Computed values

Formula & Symmetry & System & measured & Theory & Remark & ΔE_f [eV atom⁻¹] \\
\hline
SnCoAg2 & Pm, no. 6 & spins ferromagnetic & - & r2SCAN+rVV10 & doubtful: it includes the strain energy of another functional's geometry & 0.21 \\
SrBF4I & F-43m, no. 216 & - & - & PET-MAD-S 1.6 (machine-learned potential) & - & -3.04 \\
InCaGe & P-62m, no. 189 & - & - & PBEsol & - & -0.48 \\
LuVHg & Fmm2 & - & - & PBE & doubtful: it includes the strain energy of another functional's geometry & 0.08 \\
AlGa5N6 & Cm, no. 8 & - & - & vdW-DF-C09 & - & -0.97 \\
AlInN2 & R3m, no. 160 & - & - & PET-OMat-S (machine-learned potential) & - & -0.58 \\
TaRuCa2O6 & P4/mmm, no. 123 & - & - & PBE & - & -2.54 \\
Pt7Cd & Fm-3m, no. 225 & - & - & PET-OMat-S (machine-learned potential) & - & -0.11 \\
CdSbS2Br & C2/m, no. 12 & - & - & PBE+D3(BJ) & doubtful: it includes the strain energy of another functional's geometry & -0.65 \\
ZnMnO2 & Cm, no. 8 & - & - & PBEsol & - & -1.40 \\
CdAsTe3 & C2/m, no. 12 & - & - & optB88-vdW & - & -0.02 \\
CdAu2Pd4Li & Pmmm, no. 47 & - & - & LDA & - & -0.25 \\
Li2SeO & P63mc & - & - & MACE-MPA-0 (machine-learned potential) & - & -1.09 \\
Pb2CGe & P3m1, no. 156 & - & - & SCAN & doubtful: it includes the strain energy of another functional's geometry & 1.01 \\
AgTl5Se3 & P-62m, no. 189 & - & - & LDA & doubtful: it includes the strain energy of another functional's geometry & -0.04 \\
PtNbSiP & P4/nmm, no. 129 & - & - & optB88-vdW & doubtful: it includes the strain energy of another functional's geometry & -0.33 \\
Al8CuRh2Ta & Cmmm, no. 65 & - & - & MACE-MPA-0 (machine-learned potential) & - & -0.31 \\
Pt3CoGe2Si2 & Pm, no. 6 & - & - & PBEsol & - & -0.59 \\
TaWN2 & P-3m1, no. 164 & - & - & SevenNet-0 (machine-learned potential) & - & -0.58 \\
Au2BrI & R3m, no. 160 & - & - & r2SCAN+rVV10 & doubtful: it includes the strain energy of another functional's geometry & 0.00 \\
In2TeSe & R3m & - & - & PET-OMAD-S+D3(BJ) (machine-learned potential) & - & -0.30 \\
IrFeSr3O6 & R-3c, no. 167 & - & - & PBEsol & - & -2.10 \\
SnCdSe2 & P4mm, no. 99 & - & - & rev-vdW-DF2 & - & -0.25 \\
rock-salt zirconium nitride & - & - & formation enthalpy -365.3 kJ/mol (298 K, NIST-JANAF thermochemical tables) & BLYP & - & -1.70 \\
Nb2ZrHfO8 & I-4, no. 82 & - & - & PBEsol & - & -3.01 \\
TiHfSr2O6 & Amm2, no. 38 & - & - & LDA & doubtful: it includes the strain energy of another functional's geometry & -3.58 \\
CdBa2GeO5 & Pmm2, no. 25 & - & - & WC & doubtful: it includes the strain energy of another functional's geometry & -1.88 \\
Ni2Co2GeSi3 & Pm, no. 6 & - & - & PET-OMat-S (machine-learned potential) & - & -0.43 \\
Ti2N & P-3m1 & - & Ti2N (P42/mnm): formation enthalpy -397.4 kJ/mol, or -1.373 eV/atom (handbook value quoted as experimental) & SevenNet-0 (machine-learned potential) & - & -1.37 \\
BaEuAl8 & Cmmm & - & - & PET-OMat-S (machine-learned potential) & - & -0.26 \\
Si3GeSn2 & P3m1 & - & - & SCAN & doubtful: it includes the strain energy of another functional's geometry & 0.15 \\
LaGeNO2 & I212121, no. 24 & - & - & SevenNet-l3i5 (machine-learned potential) & - & -1.81 \\